| formula | space group | case | functional | remark | result | expt. |
|---|---|---|---|---|---|---|
| Al1 As2 In6 N5 | R3m, #160 | - | PET-OMat-S (machine-learned potential) | - | elastic modulus C44 25.31 GPa; polycrystalline Poisson's ratio ν (Hill average) 0.360; theoretical Vickers hardness (H_v, empirical model) 4.108 GPa; speed of sound (longitudinal, polycrystalline) 4.534 km s⁻¹; transverse acoustic velocity v_T in polycrystalline form 2.123 km s⁻¹; elastic-constant Debye temperature T_D 269.6 K | - |
| FeZnTe2 | R3m | - | SevenNet-0 (machine-learned potential) | not the ground state | bulk modulus B_0 45 GPa | - |
| O6 Pb1 Sr1 Ti2 | P4/mmm, #123 | - | DFT-PBEsol | - | theoretical energy band gap 1.85 eV | Pb0.5Sr0.5TiO3 (alloy): optical gap 3.55 eV (film) |
| SiGe | P3m1 | at 1 GPa | DFT-PBE | - | lowest optical phonon frequency at Γ (imaginary shown as negative) 56.35 cm⁻¹ | - |
| Al1 B2 N4 Y1 | P3m1, #156 | - | MACE-MPA-0 (machine-learned potential) | doubtful: it includes the strain energy of another functional's geometry | E_form -0.28 eV per atom | - |
| C1 Si1 | R3̄m, #166 | uniaxially strained by +1.6% along [112̄0] | GFN1-xTB (tight binding) | without LO-TO splitting | highest Γ-point phonon frequency 829 cm⁻¹ | unstrained C1 Si1 (3-layer polytype, F-43m): highest zone-centre phonon 795 cm⁻¹ (Raman) |
| La2 Lu1 O9 Y3 | Cm, #8 | - | DFT-PBE | - | d_min(La–first shell) 2.327 Å; largest La–ligand distance in the first coordination shell 2.803 Å | - |
| Al2 Co1 Pt1 | P4/mmm, #123 | - | DFT-PBE | - | density of states N(E) averaged over approximately E_F ± 0.2 eV 0.327 states/eV per atom; mean carrier speed at the Fermi energy 6.803 10⁵ m/s; spin polarization near the Fermi level 24.75 %; maximum spin magnetic moment on a single atom 0.784 Bohr magnetons | - |
| S1 Se1 Sn1 | - | 2D slab | LDA+SOC | doubtful | IP 5.99 eV | - |
| Ga1 O4 Tl1 Zn1 | R3m, #160 | uniaxially strained by +2% along [112̄0] | DFT-PBE | - | mean transverse normal strain -0.710 % | - |
| B2 C1 Lu1 Ni2 | I4/mmm, #139 | biaxially strained by -1% in the (110) plane | DFT-r2SCAN | - | theoretical energy band gap 0.00 eV | unstrained B2 C1 Lu1 Ni2 (I4/mmm): band gap 0 eV (a metal, no gap) |
| CuAl7 | C2/m | at 1.5 GPa | EAM (force field) | - | volume 14.6 Å3/atom | - |
| defect chalcopyrite CdGa₂Se₄ | I4̄, #82 | biaxially strained by -1% in the (001) plane | rSCAN | - | theoretical minimum direct band gap 1.927 eV | unstrained CdGa2Se4 (I-4): smallest direct gap 2.5 eV (direct, photoconductivity) |
| InAlGa2N3P | Pm | -2% biaxial strain in the (001) plane | HSEsol | - | theoretical energy band gap 0.49 eV | - |
| In5N2As3 | C2 | -0.5% biaxial strain in the (001) plane | DFT-PBEsol | - | elastic strain energy 0.408 meV/atom; mean in-plane stress σ_∥ (positive = tensile) -0.582 GPa | - |
| Ge1 Mo1 Si3 Ti3 | Pmm2, #25 | biaxially strained by +2.4% in the (001) plane | DFT-PBEsol | - | largest Ge–ligand distance in the first coordination shell 2.925 Å; lattice strain Δd/d_0 of the (001) planes -2.285 % | - |